DFT results

- FrCdCl3 [P63/mmc]: hybrid DFT (HSE06) computed largest Eg near the Fermi energy 5.031 eV, computed E_LUMO − E_HOMO 5.031 eV
- In5P3Sb2 [C2]: hybrid DFT (HSE06) computed largest Eg near the Fermi energy 0.854 eV, computed E_LUMO − E_HOMO 0.854 eV
- ordered GeS0.5Se0.5 [Cm]: hybrid DFT (HSE06) computed largest Eg near the Fermi energy 0.452 eV, computed E_LUMO − E_HOMO 0.452 eV; vs measured: GeS0.5Se0.5 (alloy, Pnma): band gap = 1.28 eV (optical absorption)
- GaAl4BP6 [P1], Cd substituting for Al (site 2 of 4), 1 in 8: DFT (r2SCAN) computed largest Eg near the Fermi energy 1.124 eV, computed E_LUMO − E_HOMO 0.000 eV
- BaTiV2O8 [C2/m]: hybrid DFT (HSE06) computed largest Eg near the Fermi energy 3.878 eV, computed E_LUMO − E_HOMO 3.878 eV
- powellite (calcium molybdate), Hf_Ca defect, 1 out of 4: DFT (r2SCAN) computed largest Eg near the Fermi energy 2.777 eV, computed E_LUMO − E_HOMO 0.232 eV; vs measured: undoped CaMoO4 (tetragonal scheelite, I41/a): band gap = 3.79 eV (powder, UV-vis diffuse reflectance)
- tungsten trioxide (WO3) [P-421m], Ir_W defect, 1 out of 8: AM05 (remark: doubtful: the moment doesn't fit the electron count, so bands are partly filled on this k-mesh) computed largest Eg near the Fermi energy 0.718 eV, computed E_LUMO − E_HOMO 0.000 eV; vs measured: undoped WO3 (monoclinic, P21/c): band gap = 2.8 eV
- ZnAl2O4 spinel [Fd-3m], Pd substituting for Al, 1 in 8: hybrid DFT (HSE06) computed largest Eg near the Fermi energy 1.882 eV, computed E_LUMO − E_HOMO 1.882 eV, cell spin magnetic moment 1 μ_B, maximum site-projected spin moment 0.591 μ_B
- Ge3Si2Sn [P63mc], Si_Ge^0 defect (next to 3 Si and 1 Sn), 36-atom simulation cell: SCAN0 (remark: doubtful) computed largest Eg near the Fermi energy 0.767 eV, computed E_LUMO − E_HOMO 0.767 eV
- Mg4HfSnO8 [F-43m], neutral O vacancy (next to 1 Hf and 3 Mg), 28-atom cell: HISS computed largest Eg near the Fermi energy 3.632 eV, computed E_LUMO − E_HOMO 1.679 eV
- Ra2YOsO6 [Fm-3m]: hybrid DFT (HSE06) (remark: not the ground state) computed largest Eg near the Fermi energy 1.816 eV, computed E_LUMO − E_HOMO 1.816 eV, maximum site-projected spin moment 2.180 μ_B
- HfN2O3Zr2 [Cm]: DFT (PBEsol) computed largest Eg near the Fermi energy 2.820 eV, computed E_LUMO − E_HOMO 2.820 eV